rev-vdW-DF2 run on Zr4Hf2Si3 [Amm2] finished: ΔHf = -0.76 eV atom⁻¹
r2SCAN run on Co12Nb3Ta [Im-3m] finished: ΔHf = -0.03 eV atom⁻¹
optB88-vdW run on Zn4HgSe3STe [Pm] (remark: doubtful: it includes the strain energy of another functional's geometry) finished: ΔHf = -0.58 eV atom⁻¹
r2SCAN run on PtLa2Se [P6_3/mmc] finished: ΔHf = -1.69 eV atom⁻¹
r2SCAN run on Ta2TiZr3Ge4 [Amm2] finished: ΔHf = -0.74 eV atom⁻¹
WC run on La2Sb [Pnma] (remark: doubtful: it includes the strain energy of another functional's geometry) finished: ΔHf = -0.84 eV atom⁻¹; vs measured: La2Sb (I4/mmm): formation enthalpy -293.8 kJ/mol, or -1.015 eV/atom (300 K, direct-reaction isoperibol calorimetry)
LDA run on Ca4GeS5 [I4] finished: ΔHf = -1.94 eV atom⁻¹
MACE-MPA-0 (machine-learned potential) run on NiPd2CoFe3Mn [C2/m] finished: ΔHf = 0.01 eV atom⁻¹
PBEsol run on Sn6Ge2TeSe7 [I4/mmm] finished: ΔHf = -0.35 eV atom⁻¹
PBEsol run on Ni3Ge [Pmmn] finished: ΔHf = -0.30 eV atom⁻¹; vs measured: Ni3Ge (Pm-3m): formation enthalpy -117 kJ/mol
PBEsol run on TaAu3Se4 [P-43m] finished: ΔHf = -0.29 eV atom⁻¹
r2SCAN+D3(BJ)+SOC run on BiSnSe3 [P2_1/m] (remark: doubtful: it includes the strain energy of another functional's geometry) finished: ΔHf = -0.33 eV atom⁻¹
PET-OMat-S (machine-learned potential) run on Al5Ni3PtRu [P4mm] finished: ΔHf = -0.73 eV atom⁻¹
OFR2 run on Al3CuNb2 [P6_3/mmc] finished: ΔHf = -0.44 eV atom⁻¹
r2SCAN+SOC run on Zr2Hf [P6/mmm] finished: ΔHf = -0.04 eV atom⁻¹
PBEsol run on scheelite-type VScO4 [I4_1/a] finished: ΔHf = -2.89 eV atom⁻¹